First-principles data

Ga5P2As3 in I-4m2, +0.5% uniaxial strain along [100] by GGA-PBE -> lattice constant c 28.17 Å, density 4.669 g/cm³, mean distance to the nearest neighbour 2.441 Å, shortest distance from Ga to its first shell of neighbours 2.409 Å, longest distance from Ga to its first shell of neighbours 2.476 Å, mean transverse strain -0.106 %
Y2O3 in R-3m by PET-MAD-S 1.6 (machine-learned potential) -> volume 24.1 Å³ per atom; vs experiment: Y2O3 (Ia-3): volume 14.87 Å³/atom (diffraction)